- boehmite (AlHO2) (Cmc2_1): LDA computed smallest direct gap 5.289 eV
- O9SnSr3Ti2 (P-3m1): PBE volume 13 Å³ per atom
- Al3InO8Sn2 (Cm): PBEsol mean distance from the Sn site to its 4 nearest neighbours 2.378 Å
- AlGaIn4Sb6 (P3m1), -0.8% biaxial strain in the (0001) plane: PET-MAD-S 1.6 (machine-learned potential) volume 33 Å³ per atom
- HfNb (P21/m): PET-OMat-S (machine-learned potential) lowest optical phonon at the zone centre (negative if imaginary) 67.00 cm⁻¹
- MnO6Pb2Ti (P4/mmm): MACE-MPA-0 (machine-learned potential) shear modulus (Hill average) 84.18 GPa, Young's modulus (Hill average) 214.9 GPa, elastic constant C11 260.6 GPa, elastic constant C12 105.3 GPa, elastic constant C13 109.3 GPa, elastic constant C33 270.7 GPa
- Ga5InN6 (Cm), -1% biaxial strain in the (001) plane: SevenNet-l3i5 (machine-learned potential) volume 12 Å³ per atom
- SnSi7 (Pmm2), on the lattice of GeSi7: PBE (remark: without LO-TO splitting) highest zone-center phonon 521 cm⁻¹
- HfO4Zr (Cmmm): SevenNet-l3i5 (machine-learned potential) energy relative to the I-4m2 structure 32.39 meV/atom
- Nb2S3Se (P3m1), -2% biaxial strain in the (0001) plane: r2SCAN computed band gap 0.0 eV
- YZrCl2, sheet: PBE lowest optical phonon at the zone centre (negative if imaginary) 74.57 cm⁻¹
- B4C4CaMn (P4/m): PBEsol density of states within about 0.2 eV of the Fermi level 0.117 states/eV per atom, spin polarisation near the Fermi level -3.92 %, largest spin moment on one atom 4.127 μB
- CoCu2Ni (Pmm2), +1% uniaxial strain along [001]: PBE lattice constant a 2.483 Å, lattice constant b 4.217 Å, lattice constant c 4.406 Å, density 8.810 g/cm³, mean distance to the nearest neighbour 2.483 Å, shortest distance from Co to its first shell of neighbours 2.483 Å
- Ga2InP3 (C222_1): PBEsol density 4.422 g/cm³, mean distance to the nearest neighbour 2.388 Å, lattice constant a 5.595 Å, lattice constant b 16.71 Å, lattice constant c 5.580 Å, mean distance from the P site to its 4 nearest neighbours 2.419 Å
- cubic spinel Co2NiO4: PBEsol density of states within about 0.4 eV of the Fermi level 0.601 states/eV per atom, spin polarisation near the Fermi level -58.91 %, largest spin moment on one atom 1.176 μB
- Fe9NiPt2 (P4/mmm): PBE computed band gap 0.0 eV
- C3Pb4Si (P3m1), at 4 GPa: LDA density of states within about 0.2 eV of the Fermi level 0.254 states/eV per atom
- Sn3Ge5 (P3m1), +0.5% biaxial strain in the (0001) plane: GFN1-xTB (tight binding) energy relative to the unstrained cell 0.472 meV/atom, mean in-plane stress, positive in tension 0.544 GPa
- Hf2Ni4Si7Ti2 (I4/mmm): PBE lattice constant a 12.74 Å, lattice constant c 5.027 Å
- AlBInN3 (P2_1), -1.2% uniaxial strain along [010]: PBEsol lattice constant a 5.333 Å, lattice constant b 4.779 Å, lattice constant c 5.336 Å, density 5.479 g/cm³, mean distance to the nearest neighbour 1.731 Å, shortest distance from B to its first shell of neighbours 1.584 Å
- Ti (Fm-3m): PET-OMat-S (machine-learned potential) volume 17 Å³ per atom; vs lab value: Ti (P63/mmc): volume 17.66 Å³/atom (diffraction)
- N2OTi2 (Cmc2_1), -1% uniaxial strain along [001]: PBE (remark: doubtful) hole mass (harmonic mean over directions) 1.892 m_e
- MgCdZnTe3 (P3m1): PET-OMAD-S (machine-learned potential) bulk modulus 40 GPa
- GaInSe2 (R3m), -0.8% biaxial strain in the (0001) plane: PBE+D3(BJ) lowest optical phonon at the zone centre (negative if imaginary) 45.07 cm⁻¹
- AlAsInSb (Pm): PBEsol volume 29 Å³ per atom
- skutterudite IrSb3, -2.4% uniaxial strain along [111]: AM05 volume 25 Å³ per atom; vs lab value: unstrained IrSb3 (Im-3): volume 24.73 Å³/atom (diffraction)
- HfN5NbTi2Zr (Imm2), +2% uniaxial strain along [010], other dimensions held: PBEsol density of states within about 0.2 eV of the Fermi level 0.406 states/eV per atom, energy relative to the unstrained cell 7.562 meV/atom, uniaxial stress, positive in tension 11.52 GPa
- CdCu4HgSe8Si2 (Pm): PET-OMat-S+D3(BJ) (machine-learned potential) lowest optical phonon at the zone centre (negative if imaginary) 24.01 cm⁻¹
- Ag3Al2Cu3 (Pm): PBEsol formation energy -0.1 eV per atom
- MgAl2SnO6 (R32), at 12 GPa: SCAN volume 9 Å³ per atom
- TaVW2 (P2/m): PBEsol density of states within about 0.2 eV of the Fermi level 0.825 states/eV per atom
- AlGa4Sb5 (I-4): PBE+D3 formation energy -0.2 eV per atom